First-principles data

crystal, space group, case, functional, remark, theoretical E_gap [eV], lab value
Ag1 Cl6 Rb2 Rh1, No. 164, -, HISS, -, 3.65, -
Cu2 Pd1 Ti2 Zn2, No. 166, "(10-11) surface plane, 10.8-Å-thick slab", HISS, -, 0.00, -
Pb4 S2 Se3 Sn1, No. 8, -, HSE06, -, 0.39, -
Al2 Ga2 Mn3, No. 12, "(100) surface plane, 12.1-Å-thick slab", LDA, -, 0.00, -
Y3Pd2, P4/mbm, "(100) surface, 3.8 Å film", HSE06, -, 0.00, -
W6Ag, R-3, "(10-10) surface, 3.4 Å film", r²SCAN, -, 0.00, -
Co1 Ga3 Ni2, No. 123, -, HSE06, -, 0.00, -
Li4Sr2AsPH2, Amm2, -, vdW-DF-cx, -, 1.25, -
Cd1 Hg2 Te3, No. 119, "(100) surface plane, 9.2-Å-thick slab", LDA, -, 0.75, -
Y2AsSb, P63/mmc, "(11-20) surface, 4.2 Å film", HSE06, -, 1.46, -
Fr2TaOCl5, I4mm, "(100) surface, 7.1 Å film", HSE06, -, 4.31, -
As1 Rh1 V1, No. 62, -, HSE12s, -, 0.00, -
Mg3 Pd2 Ru1 Sn3, No. 189, "(10-10) surface plane, 6.6-Å-thick slab", PBEsol, -, 0.00, -
hcp indium, -, -, vdW-DF3-opt1, -, 0.00, "In (I4/mmm): band gap = 0 eV (a metal, no gap)"
As1 Ge1 Nb1, No. 129, "(100) surface plane, 5.3-Å-thick slab", PBEsol+DMFT, -, 0.00, -
As2 Ga5 P2 Sb1, No. 5, "(100) surface plane, 4.5-Å-thick slab", HSE06, -, 0.00, -
K2 Li1 Na1 O4 Pb1, No. 8, -, r²SCAN, -, 1.66, -
Bi2 Hf1 O2 S4 Sr1, No. 1, -, AM05, -, 1.72, -
double perovskite strontium yttrium tantalate, -, "(010) surface plane, 11.7-Å-thick slab", HSE06, -, 4.86, "bulk Sr2YTaO6 (P21/c): optical gap = 4.7 eV (at room temperature, from the onset of optical absorption)"
Al4 Co2 Pt1 Ru1, No. 166, "(11-20) surface plane, 6.2-Å-thick slab", r²SCAN, -, 0.00, -
Rb2AgVSe4, Fddd, -, HSE06, -, 2.00, -
Ga1 Pd2 Y1, No. 62, "(100) surface plane, 7.3-Å-thick slab", PBEsol, -, 0.00, -
Al1 Cu2 In1 S2 Se2, No. 5, -, PBEsol, -, 0.51, -
As4 Ca1 In2 Sr2, No. 12, -, WC, doubtful: the gap is so narrow that the bands may be crossed or inverted, 0.04, -